Simulation summary

| crystal | space group | system | functional | remark | result | measured |
|---|---|---|---|---|---|---|
| AgNbS3 | R3c, No. 161 | - | DFT (PBEsol) | - | lowest Γ-point phonon frequency excluding acoustic modes (imaginary reported as negative) 41.89 cm⁻¹ | - |
| NbV2Si6 | C2/m, No. 12 | - | DFT (PBE) | - | density ρ 4.952 g/cc; average nearest-neighbour interatomic distance 2.588 Å; cell parameter a 8.572 Å; b-axis length 3.201 Å; c-axis lattice parameter 9.556 Å; angle between the a and c axes of the conventional cell 111.7 deg | - |
| Ti5Nb2N7 | C2/m, No. 12 | 33% unlike-species pairs, C2/m ordering | DFT (PBEsol) | - | density of electronic states g(E) within roughly 0.4 eV on either side of the Fermi level 0.422 states/eV per atom | - |
| cadmium chloride | R-3m, No. 166 | under biaxial strain of +2% in the (0001) plane | r²SCAN+D3(BJ)-ATM | - | E_strained − E_unstrained 4.220 meV/atom; mean in-plane stress (negative in compression) 1.326 GPa | - |
| SrLa2TiO6 | R32, No. 155 | - | AM05 | doubtful | hole eff. mass (directional harmonic avg.) 4.063 m0 | - |
| Al5PAs4 | R3m | - | DFT (PBEsol) | - | calculated energy band gap 1.27 eV | - |
| NiAgCo2 | P4mm | - | SevenNet-0 (machine-learned potential) | - | Hill-averaged shear modulus GH 37.63 GPa; Young's modulus E in the Hill approximation 103.0 GPa; stiffness matrix element C11 225.5 GPa; stiffness matrix element C12 86.84 GPa; stiffness matrix element C13 130.3 GPa; stiffness matrix element C33 123.7 GPa | - |
| CrNb2CN2 | Immm, No. 71 | under biaxial strain of +1.2% in the (001) plane | PET-OMat-S (machine-learned potential) | - | E_strained − E_unstrained 4.216 meV/atom; mean in-plane stress (negative in compression) 5.338 GPa | - |
| In4PAs3 | P3m1, No. 156 | - | DFT (PBEsol) | - | calculated energy band gap 0.00 eV | - |
| barium iron niobate | P4/mmm, No. 123 | P = 7.5 GPa | r2SCAN meta-GGA | - | magnetic moment per atom 0.47 μ_B/atom | - |
| Sc4Al3Ru | Im-3m, No. 229 | - | r2SCAN meta-GGA | - | Voigt-Reuss-Hill Poisson ratio ν_VRH 0.242; polycrystalline longitudinal sound velocity 6.690 km/s; S-wave velocity of the polycrystalline material 3.900 km/s; Debye temperature from elastic constants 487.6 K | - |
| CoNi21InSi6 | F-43m, No. 216 | - | DFT (PBE) | - | magnetic moment per atom 0.10 μ_B/atom | - |
| Ni2Al | P-3m1, No. 164 | +1.5% axial strain in the [11-20] direction | r2SCAN meta-GGA | - | density of electronic states g(E) within roughly 0.2 eV on either side of the Fermi level 0.546 states/eV per atom; E_strained − E_unstrained 0.195 meV/atom; σ_uniaxial (tensile > 0) 0.362 GPa | - |
| CO2 | Fd-3m | - | TPSS | - | E_form -0.21 eV atom⁻¹ | - |
| WC-type tantalum carbide | P-6m2, No. 187 | - | SevenNet-0 (machine-learned potential) | - | V/N 11.6 Å^3/atom | TaC (Fm-3m): volume = 11.04 Å³/atom (diffraction) |
| RhAl3 | P-6m2, No. 187 | - | DFT (PBE) | - | density of electronic states g(E) within roughly 0.2 eV on either side of the Fermi level 0.486 states/eV per atom | - |
| NiAuPd2In2 | P3m1, No. 156 | - | SevenNet-0 (machine-learned potential) | - | E_form -0.34 eV atom⁻¹ | - |
| B20 cobalt monosilicide | P213, No. 198 | under biaxial strain of -2% in the (001) plane | DFT (PBEsol) | - | E_strained − E_unstrained 12.55 meV/atom; mean in-plane stress (negative in compression) -9.686 GPa | - |
| Cs4Au6S5 | P31m, No. 157 | P = 2 GPa | HSE06@PBE | - | calculated direct band gap 3.106 eV | - |
| HfTi4N5 | Immm, No. 71 | +1.2% shear deformation between [010] and [001] | DFT (PBE) | - | density of electronic states g(E) within roughly 0.2 eV on either side of the Fermi level 0.420 states/eV per atom; E_strained − E_unstrained 0.684 meV/atom; shear stress component 1.809 GPa | - |
| rock salt vanadium carbide | - | P = 5 GPa | DFT (PBEsol) | without LO-TO splitting | highest Γ-point phonon frequency 590 cm⁻¹ | - |
| VOBr | - | sheet | BLYP | - | WF 4.88 eV | - |
| InBSi | P63/mmc, No. 194 | - | r2SCAN meta-GGA | - | density ρ 4.882 g/cc; average nearest-neighbour interatomic distance 2.400 Å; cell parameter a 3.428 Å; c-axis lattice parameter 10.27 Å; average distance from the Si site to its 3 nearest neighbors 1.979 Å | - |
| Ba2Cu2VO5 | Cmmm | - | PBE+U | - | magnetic moment per atom 0.16 μ_B/atom | - |
| Cs2Ti6V2O17 | C2/m | - | PBE+U | - | magnetic moment per atom 0.07 μ_B/atom | - |
| silver thioarsenite | R3c, No. 161 | -1.5% axial strain in the [0001] direction | DFT (PBEsol) | - | hole eff. mass (directional harmonic avg.) 0.475 m0; E_strained − E_unstrained 0.182 meV/atom; σ_uniaxial (tensile > 0) -0.179 GPa | - |
| B4 magnesium oxide | - | - | DFT-LDA | - | calculated energy band gap 3.31 eV | MgO (Fm-3m): band gap = 7.7 eV (direct, optical) |
| SnSiO4 | F-43m, No. 216 | - | PBEsol+U | - | Voigt-Reuss-Hill Poisson ratio ν_VRH 0.406; polycrystalline longitudinal sound velocity 7.318 km/s; S-wave velocity of the polycrystalline material 2.917 km/s; Debye temperature from elastic constants 349.2 K | - |
| Ge3C | P3m1, No. 156 | under biaxial strain of -0.8% in the (0001) plane | GFN1-xTB (tight binding) | - | V/N 18.3 Å^3/atom | - |
| SnS | - | sheet, +0.75% biaxial strain in its plane | HSE03 | - | calculated direct band gap 1.782 eV | - |
| strontium aluminum niobate | P4/mmm, No. 123 | - | DFT (PBEsol) | doubtful | electron effective mass m* 0.40 m0 | - |
| lanthanum niobate | P-4m2, No. 115 | - | GW (G0W0@PBE) | - | calculated energy band gap 2.35 eV | LaNbO4 (C2/c): optical gap = 4.35 eV (from a fit that allows for excitons, at an unstated temperature, by diffuse reflectance, on a powder) |